DFT results

Q: What does MACE-MPA-0 (machine-learned potential) give for Ni3S2 in R32 (+3% biaxial strain in the (0001) plane, other dimensions held)?
A: The E_strain is 17.98 meV per atom and the ⟨σ_∥⟩ (tension positive) is 6.526 GPa.

Q: What does PBEsol give for Ag6InSn in #25 (+1% isotropic strain within the (100) plane)?
A: The density of states within about 0.2 eV of the Fermi energy is 0.305 states/eV per atom.

Task: estimate the r2SCAN result for beta-tridymite SiO2 (+2.4% strain applied along the [11-20] axis).
Answer: V/N 17.0 Å^3/atom
Measurements on unstrained SiO2 (P63/mmc) find a volume of 15.23 Å³/atom (diffraction).

Task: estimate the PBEsol result for Tl2CdGeTe4 in I-42m (-1% uniaxial strain along [001]).
Answer: lowest ω_opt(Γ) (< 0 if imaginary) -45.35 cm^-1